{"compound": "In3PAs2", "space_group": "P3m1", "method": "GGA-PBEsol", "average volume per atom [Å³ per atom]": 27.1}
{"compound": "NbWMo2S8", "space_group": "Pmm2", "method": "GFN1-xTB (tight binding)", "average volume per atom [Å³ per atom]": 17.1}
{"compound": "TiAl", "space_group": "P4/nmm", "method": "GGA-PBEsol", "average volume per atom [Å³ per atom]": 16.1}
{"compound": "Ga2AlSb3", "space_group": "Imm2", "method": "GGA-PBE", "average volume per atom [Å³ per atom]": 30.1}
{"compound": "orthorhombic Mn-Fe-Ni compound MnFeNi2", "space_group": "Pmmm", "method": "MACE-MPA-0 (machine-learned potential)", "remark": "not the ground state", "average volume per atom [Å³ per atom]": 11.6}
{"compound": "AuCu3-type Bi3La", "method": "PET-MAD-S 1.6 (machine-learned potential)", "average volume per atom [Å³ per atom]": 31.0}
{"compound": "orthorhombic ordered PbS0.5Se0.5", "space_group": "Pmn21", "method": "PET-OMAD-S (machine-learned potential)", "remark": "doubtful", "average volume per atom [Å³ per atom]": 27.1}
{"compound": "rhombohedral bismuth telluride (Bi2Te3)", "space_group": "R-3m", "experiment": "volume 33.95 Å³/atom (diffraction)", "method": "PBE+D3(BJ)", "average volume per atom [Å³ per atom]": 33.4}
{"compound": "rhombohedral lithium hafnium oxide (Li8HfO6)", "space_group": "R-3", "method": "GGA-PBEsol", "average volume per atom [Å³ per atom]": 8.7}
{"compound": "SnSi7", "space_group": "P-43m", "method": "GGA-PBE", "average volume per atom [Å³ per atom]": 22.1}
{"compound": "tetragonal WCaPbBaO6", "space_group": "I-4", "method": "r²SCAN+rVV10", "average volume per atom [Å³ per atom]": 14.3}
{"compound": "triclinic InYGeSiO7", "space_group": "P1", "method": "SevenNet-0 (machine-learned potential)", "average volume per atom [Å³ per atom]": 13.4}
{"compound": "α-YbH2", "experiment": "volume 11.78 Å³/atom (diffraction)", "method": "PET-OMat-S (machine-learned potential)", "average volume per atom [Å³ per atom]": 10.3}
{"compound": "hexagonal magnesium aluminum titanium nitride (MgAl2TiN4)", "space_group": "P-6m2", "method": "GGA-PBEsol", "average volume per atom [Å³ per atom]": 10.8}
{"compound": "t-NbLaO4", "experiment": "NbLaO4 (C2/c): volume 13.85 Å³/atom (diffraction)", "method": "r²SCAN", "average volume per atom [Å³ per atom]": 14.1}
{"compound": "orthorhombic Si3GeSn2", "space_group": "Imm2", "method": "r²SCAN", "average volume per atom [Å³ per atom]": 25.0}
{"compound": "cubic ordered LiZnAs0.75P0.25", "space_group": "P-43m", "method": "PET-OMAD-S (machine-learned potential)", "average volume per atom [Å³ per atom]": 16.5}
{"compound": "monoclinic AgNaH2F4", "space_group": "C2/m", "method": "GGA-PBEsol", "average volume per atom [Å³ per atom]": 12.9}
{"compound": "monoclinic Ni-Ti compound NiTi", "space_group": "P21/m", "experiment": "volume 13.70 Å³/atom (diffraction)", "method": "CHGNet 0.3.0 (machine-learned potential)", "average volume per atom [Å³ per atom]": 13.6}
{"compound": "monoclinic tantalum palladium sulfide (Ta2PdS6)", "space_group": "C2/m", "experiment": "volume 19.25 Å³/atom (diffraction)", "method": "PBE+D3(BJ)", "average volume per atom [Å³ per atom]": 18.7}
{"compound": "rhombohedral Ni-Pt compound NiPt", "space_group": "R-3m", "method": "MEAM (force field)", "average volume per atom [Å³ per atom]": 13.2}
{"compound": "orthorhombic Co-Cu-Sn compound Co3Cu3Sn2", "space_group": "Pmm2", "method": "GGA-PBEsol", "average volume per atom [Å³ per atom]": 12.9}
{"compound": "monoclinic ruthenium arsenide (RuAs4)", "space_group": "P21/c", "method": "PET-OMAD-S (machine-learned potential)", "average volume per atom [Å³ per atom]": 18.6}
{"compound": "orthorhombic manganese iron germanide (Mn2FeGe)", "space_group": "Ama2", "method": "GGA-PBE", "average volume per atom [Å³ per atom]": 12.0}
{"compound": "Si", "space_group": "C2/m", "experiment": "Si (Fd-3m): volume 20.02 Å³/atom (300 K, diffraction)", "method": "r²SCAN", "average volume per atom [Å³ per atom]": 20.9}
{"compound": "HfPt3Se4Te4", "space_group": "P3m1", "method": "rev-vdW-DF2", "average volume per atom [Å³ per atom]": 24.3}
{"compound": "Ge2SiN4", "space_group": "P21/m", "method": "GGA-PBEsol", "average volume per atom [Å³ per atom]": 11.9}
{"compound": "Al2PAs", "space_group": "R3m", "method": "PET-OMAD-S (machine-learned potential)", "average volume per atom [Å³ per atom]": 21.6}
{"compound": "TiNbC2", "space_group": "P4/mmm", "method": "GGA-PBEsol", "average volume per atom [Å³ per atom]": 10.5}
{"compound": "cubic Co-Fe compound Co3Fe", "space_group": "Pm-3m", "method": "PET-OMat-S (machine-learned potential)", "average volume per atom [Å³ per atom]": 11.1}
{"compound": "rhombohedral ordered SnS0.5Te0.5", "space_group": "R-3m", "method": "GGA-PBE", "average volume per atom [Å³ per atom]": 28.6}
{"compound": "monoclinic ordered In0.5Sc0.25Al0.25N", "space_group": "Cm", "method": "GGA-PBE", "average volume per atom [Å³ per atom]": 14.2}